Simulation summary

Sn₂Se [P6₃/mmc] was studied in HSE06, where its calculated band gap Eg equals 0.00 eV.
CaLaGaGe [Amm2] was studied in LDA, where its calculated band gap Eg equals 0.00 eV.
W₇Co₆ [R3̄m] (+2.4% biaxial strain in the (10-10) plane) was studied in HSE06, where its calculated band gap Eg equals 0.00 eV.
Within PBEsol, AgCO₃ [R3̄c] (+3% biaxial strain in the (0001) plane, other dimensions held) is found to have a calculated band gap Eg of 0.00 eV.
Within HSE06, KZn₄As₃ [P4/mmm] is found to have a calculated band gap Eg of 0.75 eV.
Within LAK, HfZr₇C₄O [R3m] is found to have a calculated band gap Eg of 0.00 eV.
Pt₂CoPdNi₄Si₄ [Amm2] (+1% biaxial strain in the (001) plane) was studied in HSE06, where its calculated band gap Eg equals 0.00 eV.
ordered Si₀.₁₂₅Ge₀.₈₇₅ [P4̄m2] was studied in M06, where its calculated band gap Eg equals 1.12 eV.
Sr₂CuSb [Fm3̄m] (on the lattice of Sr2AuSb) was studied in LMBJ, where its calculated band gap Eg equals 0.35 eV.
Within TASK, Mn₂AlB₂ MAB phase (-1.2% biaxial strain in the (001) plane) is found to have a calculated band gap Eg of 0.00 eV. Measurements on unstrained Mn2AlB2 (Cmmm) find a band gap of 0 eV (metallic, no gap).
Within HSE06, Fe₁₁Si₅ [Pm3̄m] is found to have a calculated band gap Eg of 0.00 eV.
KBi₂NbO₆ [C2/m] was studied in HSE06, where its calculated band gap Eg equals 4.08 eV.